Within evGW@r2SCAN, aluminum-site gallium in AlN (aluminum nitride) in P42/mnm, no. 136 (site fraction 1/32) is found to have a calculated largest energy gap near the Fermi level of 5.993 eV and a calculated energy gap between occupied and unoccupied states of 5.993 eV. Measurements on undoped AlN (adamantine, P63mc) find a band gap of 6.2 eV (300 K).

Cd2Zn3Se5 in Cm was studied in HSEsol, where its calculated largest energy gap near the Fermi level equals 1.726 eV and its calculated energy gap between occupied and unoccupied states equals 1.726 eV.

Sn3Si5 in Pm was studied in rMS-RPBEl, where its calculated largest energy gap near the Fermi level equals 0.531 eV and its calculated energy gap between occupied and unoccupied states equals 0.531 eV.

magnesium cobalt chromium sulfide (MgCoCrS4) in Imma, no. 74 was studied in r2SCAN meta-GGA, where its calculated largest energy gap near the Fermi level equals 1.051 eV and its calculated energy gap between occupied and unoccupied states equals 1.051 eV.

Within optB88-vdW, a sheet of WMoSSe3 is found to have a calculated largest energy gap near the Fermi level of 1.652 eV and a calculated energy gap between occupied and unoccupied states of 1.652 eV.

Aluminum-site silicon (site 1 of 2) in Al2TiO5 (aluminium titanate) in Cmc21, no. 36 (site fraction 1/12) was studied in PBE0, where its calculated largest energy gap near the Fermi level equals 3.742 eV, its calculated energy gap between occupied and unoccupied states equals 1.813 eV, its total spin moment ms of the cell equals 1 Bohr magnetons and its largest local spin magnetic moment μ_spin equals 0.709 Bohr magnetons.

Selenium-site arsenic (3-fold site) in scandium copper selenide (ScCuSe2) in P3m1, no. 156 (site fraction 1/18) was studied in HSE06 hybrid DFT, where its calculated largest energy gap near the Fermi level equals 1.315 eV and its calculated energy gap between occupied and unoccupied states equals 0.000 eV.

Ge substituting for Si (site 1 of 3) in Co2MoSi3 in R3m (1 in 12) was studied in HSE06 hybrid DFT, where its calculated largest energy gap near the Fermi level equals 0.656 eV and its calculated energy gap between occupied and unoccupied states equals 0.656 eV.

Ba2LaRuO6 in P-1 was studied in PBEsol0 (remark: not the ground state), where its calculated largest energy gap near the Fermi level equals 2.857 eV, its calculated energy gap between occupied and unoccupied states equals 2.857 eV and its largest local spin magnetic moment μ_spin equals 1.890 Bohr magnetons. Measurements on it find an ordered moment of 1.96 μB (powder, for Ru, neutron diffraction).

Within TASK, oxygen-site sulfur (site 1 of 3) in Sr2GeO4 (strontium orthogermanate) in Ama2, no. 40 (site fraction 1/24) (remark: doubtful: the cells may differ in a second way, such as a distortion that only some of them made, so their differences needn't come from the stated change) is found to have a calculated largest energy gap near the Fermi level of 5.439 eV and a calculated energy gap between occupied and unoccupied states of 5.439 eV.

Within GGA-PBEsol, Li5ReO6 in C2/m is found to have a calculated largest energy gap near the Fermi level of 2.327 eV and a calculated energy gap between occupied and unoccupied states of 2.327 eV.

Within GGA-PBEsol, Cr substituting for Cu (site 1 of 2) in Cu3PS4 in Pmn21 (8.33% Cr) is found to have a calculated largest energy gap near the Fermi level of 0.471 eV and a calculated energy gap between occupied and unoccupied states of 0.471 eV.

Within HSE06+D3(BJ), a neutral tellurium-on-indium antisite (site 4 of 4) in In4Ga4Se7Te in P1, no. 1 (calculated in a cell of 32 atoms) is found to have a calculated largest energy gap near the Fermi level of 0.844 eV, a calculated energy gap between occupied and unoccupied states of 0.844 eV, a total spin moment ms of the cell of 1 Bohr magnetons and a largest local spin magnetic moment μ_spin of 0.339 Bohr magnetons.

AgPS4 in P-1, no. 2 was studied in DD-PBE0, where its calculated largest energy gap near the Fermi level equals 1.389 eV and its calculated energy gap between occupied and unoccupied states equals 1.389 eV.

Within HSEsol, a neutral interstitial hydrogen atom in MnB2TiO6 in R-3, no. 148 (calculated in a cell of 40 atoms) is found to have a calculated largest energy gap near the Fermi level of 1.437 eV, a calculated energy gap between occupied and unoccupied states of 1.032 eV, a total spin moment ms of the cell of 21 Bohr magnetons and a largest local spin magnetic moment μ_spin of 4.450 Bohr magnetons.

Within DD-RSH-CAM, strontium palladium fluoride (SrPdF4) in I4/mcm, no. 140 (remark: doubtful) is found to have a calculated largest energy gap near the Fermi level of 7.677 eV.